DFT-r2SCAN gives chalcopyrite CuBS<sub>2</sub> an a-axis lattice constant of 4.988 angstrom and a unit-cell parameter c of 9.040 angstrom. As measured, it has a = 5.044, c = 8.947 Å (powder X-ray diffraction).

DFT-r2SCAN gives Nb<sub>2</sub>Ni<sub>3</sub>Al (space group P6<sub>3</sub>/mmc, hexagonal) a V/N of 13.3 Å^3/atom.

DFT-r2SCAN predicts that Ba<sub>6</sub>MgPbO<sub>2</sub> (space group Fm-3m, cubic) (remark: doubtful) has a mixing enthalpy with respect to Pm-3m Ba<sub>3</sub>MgO and Pm-3m Ba<sub>3</sub>PbO of 28.09 meV/atom.

DFT-HSE06 predicts that scandium substituting for titanium in TiAuAl (space group F-43m, cubic) (1 out of 8) (remark: doubtful: it includes the strain energy of another functional's geometry) has a substitutional energy of -0.28 eV.

DFT-PBEsol predicts that VW2Si6 (space group C222) has a V/N of 13.0 Å^3/atom.

DFT-PBEsol gives VMo<sub>4</sub>Ir<sub>5</sub> (space group P4/mmm, tetragonal) (remark: without LO-TO splitting) a highest phonon wavenumber at q = 0 (without LO–TO splitting) of 285 cm^-1.

r2SCAN+SOC gives germanium substituting for platinum in Cu3Au-type TiPt<sub>3</sub> (1 out of 24) a density of states N(E) averaged over approximately E<sub>F</sub> ± 0.4 eV of 0.860 states/eV per atom.

DFT (LDA) predicts that a neutral gallium-on-indium antisite defect (site 6 of 7) in In<sub>7</sub>GaSe<sub>6</sub>S<sub>2</sub> (space group P1, triclinic) (32-atom host supercell, chemical potentials taken from the elemental phases) (remark: doubtful: it includes the strain energy of another functional's geometry) has a ΔE<sub>f</sub> of 0.08 eV.